Calculated properties

CuBi2LaSe5 in No. 156, point defect Sb(Se) (site 5 of 5), 1 out of 20 by HSEsol (remark: doubtful) -> net spin moment of the cell 0.499 μB, largest spin moment on one atom 0.063 μB
CoPd in No. 12, (001) surface, 13.1 Å thick by r2SCAN (remark: doubtful: it includes the strain energy of another functional's geometry) -> surface energy 1.7 J/m²
CoNiB2 in No. 38, (010) surface, 5.7 Å thick by r2SCAN -> density of states within about 0.2 eV of the Fermi level 0.617 states/eV per atom
YSi2TaO8 in I-4, neutral Si vacancy (site 1 of 2), 24-atom cell by r2SCAN -> mean outward shift of the defect site's first shell of neighbours 0.217 Å, largest shift of a host atom 0.248 Å
PbCl2-type ThS2 in Pnma by PET-MAD-S 1.6 (machine-learned potential) -> volume 22 Å³ per atom; vs measured: volume 22.29 Å³/atom (diffraction)
beta-tin Si in No. 141 by GFN1-xTB (tight binding) -> density of states within about 0.4 eV of the Fermi level 0.528 states/eV per atom
Ga2InN3 in No. 156, point defect N(i) (q = 0), relative to the pure elements, supercell of 24 atoms by PET-OMat-S (machine-learned potential) -> formation energy 3.6 eV
CaCl2-type GeO2 in Pnnm, N substituting for O, under -1% of biaxial strain in the (100) plane, 1 in 16 by SevenNet-l3i5 (machine-learned potential) -> substitution energy 4.7 eV